Simulation summary

At the PBEsol level, Hf2TaNbC4 (space group No. 10) shows a formation energy of -0.9 eV/atom.
At the PBEsol level, AuNi5Sn2 (space group No. 139) shows a formation energy of -0.1 eV/atom.
At the WC level, TaWN2 (space group No. 31) (remark: doubtful: it includes the strain energy of another functional's geometry) shows a formation energy of -0.5 eV/atom.
In the lab, NaSe (P63/mmc) shows a formation enthalpy of -193.9 kJ/mol (reaction calorimetry in liquid ammonia). At the LAK level, NaSe (space group No. 194) shows a formation energy of -1.0 eV/atom.